Simulation summary

TaSSe, 2D sheet, +2% in-plane biaxial strain / DFT (r2SCAN) / density of states within about 0.2 eV of the Fermi level 0.814 states/eV per atom / energy relative to the unstrained cell 12.53 meV/atom / mean in-plane stress, positive in tension 2.867 N/m
LiSnS3 in P4mm / DFT (PBEsol) / density of states within about 0.2 eV of the Fermi level 0.335 states/eV per atom
Hf2CoNi2Si4 in Imm2 / revPBE / density of states within about 0.2 eV of the Fermi level 0.669 states/eV per atom
Ti2MoN3 in Immm, at 12 GPa / PBE+SOC / density of states within about 0.2 eV of the Fermi level 0.431 states/eV per atom
CoPd in R-3m / DFT (PBEsol) / density of states within about 0.2 eV of the Fermi level 1.150 states/eV per atom / mean Fermi velocity 3.418 10⁵ m/s / spin polarisation near the Fermi level -74.51 % / largest spin moment on one atom 1.951 μB; vs measured: Co0.5Pd0.5 (alloy, Fm-3m): ordered moment = 1.97 μB (for Co, magnetic diffuse neutron scattering)
NiAu in P-6m2 / DFT (PBEsol) / density of states within about 0.2 eV of the Fermi level 1.367 states/eV per atom / mean Fermi velocity 2.494 10⁵ m/s / spin polarisation near the Fermi level -64.37 % / largest spin moment on one atom 0.368 μB
K2Sn2CS in P3m1 / DFT (LDA) / density of states within about 0.2 eV of the Fermi level 0.636 states/eV per atom
Mn2Pt3Ni3 in P4mm / DFT (PBE) / density of states within about 0.2 eV of the Fermi level 0.927 states/eV per atom / spin polarisation near the Fermi level 12.01 % / largest spin moment on one atom 3.634 μB
ScNbGa2 in P4/mmm / DFT (PBE) / density of states within about 0.2 eV of the Fermi level 0.677 states/eV per atom / mean Fermi velocity 2.905 10⁵ m/s
LuNi2B2C in I4/mmm / DFT (r2SCAN) / density of states within about 0.2 eV of the Fermi level 0.475 states/eV per atom
Si2CGe in Pmm2 / DFT (LDA) / density of states within about 0.2 eV of the Fermi level 0.122 states/eV per atom
TaWS4 in P-6m2, at 1 GPa / PBE+D3(BJ) / density of states within about 0.2 eV of the Fermi level 0.387 states/eV per atom
Hf4ZrC5 in I4/mmm, -1.5% biaxial strain in the (001) plane / LDA (VWN) / density of states within about 0.2 eV of the Fermi level 0.142 states/eV per atom
Pb2TiMoO6 in P4/mmm, in the unit cell of Ba2TiMoO6 / DFT (r2SCAN) / density of states within about 0.2 eV of the Fermi level 0.286 states/eV per atom
Hf3ZrC4 in Cmmm / rev-vdW-DF2 / density of states within about 0.2 eV of the Fermi level 0.136 states/eV per atom
NbWCN in Pmm2 / DFT (LDA) / density of states within about 0.2 eV of the Fermi level 0.119 states/eV per atom
Ti4CN3 in R-3m / DFT (r2SCAN) / density of states within about 0.2 eV of the Fermi level 0.367 states/eV per atom
RbLaRu2O6 in P4/mmm / DFT (r2SCAN) / density of states within about 0.2 eV of the Fermi level 0.326 states/eV per atom / spin polarisation near the Fermi level -63.74 % / largest spin moment on one atom 1.400 μB
PdIrSi in Amm2, in the unit cell of PdNiSi / r²SCAN+rVV10 / density of states within about 0.2 eV of the Fermi level 0.478 states/eV per atom
Pt3S2Se4 in P3m1 / rev-vdW-DF2 (remark: doubtful) / density of states within about 0.2 eV of the Fermi level 0.178 states/eV per atom
PdNi3 in P4/mmm, -1.2% uniaxial strain along [110] / revPBE / density of states within about 0.2 eV of the Fermi level 1.735 states/eV per atom / spin polarisation near the Fermi level -79.51 % / largest spin moment on one atom 0.754 μB
Ni in Fm-3m / DFT (r2SCAN) / density of states within about 0.2 eV of the Fermi level 1.305 states/eV per atom / mean Fermi velocity 3.367 10⁵ m/s / spin polarisation near the Fermi level -78.11 % / shear modulus (Hill average) 105.6 GPa / Young's modulus (Hill average) 273.0 GPa / elastic constant C11 308.9 GPa; vs measured: shear modulus = 76 GPa (fcc), Young's modulus = 206 GPa (fcc), C11 = 247 GPa (fcc)
RuCoSi2 in P4/mmm, at 6 GPa / DFT (PBEsol) / density of states within about 0.2 eV of the Fermi level 0.445 states/eV per atom
PdPtGeSi in Pm, +1% biaxial strain parallel to (001) / SCAN / density of states within about 0.2 eV of the Fermi level 0.234 states/eV per atom